Simulation summary

When unstrained SiC (3C (zinc blende), F-43m) is measured, the highest zone-centre phonon is 797.5 cm⁻¹ (292 K, FTIR reflectance). Calculations on 3C-SiC (F-43m) (+1.5% shear strain between [110] and [001]) with r2SCAN+D4 (remark: without LO-TO splitting) yield a top zone-centre optical mode of 812 cm⁻¹.
Measurements on NaSr2O6I (P21/c) find a highest zone-centre phonon of 722 cm⁻¹ (powder, Raman). Calculations on rhombohedral NaSr$_{2}$O$_{6}$I (R$\bar{3}$, no. 148) with r²SCAN (remark: without LO-TO splitting) yield a top zone-centre optical mode of 733 cm⁻¹.
Calculations on In2Al2N3As (Cmm2) (at 1.5 GPa) with GGA-PBEsol (remark: without LO-TO splitting) yield a top zone-centre optical mode of 617 cm⁻¹.
With r²SCAN, we obtain for Sc3As2S (P-3m1) (+3.6% biaxial strain in the (0001) plane) (remark: without LO-TO splitting) a top zone-centre optical mode of 270 cm⁻¹.
Calculations on rhombohedral HfInS$_{2}$ (R$\bar{3}$m, no. 166) with GGA-PBEsol (remark: without LO-TO splitting) yield a top zone-centre optical mode of 343 cm⁻¹.
With N12, we obtain for monoclinic Rb$_{2}$KTlBr$_{4}$ (P2/m, no. 10) (remark: without LO-TO splitting) a top zone-centre optical mode of 110 cm⁻¹.
With GGA-PBEsol, we obtain for hexagonal Ti$_{2}$AgNiAl$_{2}$ (P$\bar{6}$m2, no. 187) (remark: without LO-TO splitting) a top zone-centre optical mode of 348 cm⁻¹.
Calculations on tetragonal ordered In$_{0.4}$Al$_{0.6}$As (I$\bar{4}$m2, no. 119) with PET-MAD-S 1.6 (machine-learned potential) (remark: without LO-TO splitting) yield a top zone-centre optical mode of 381 cm⁻¹.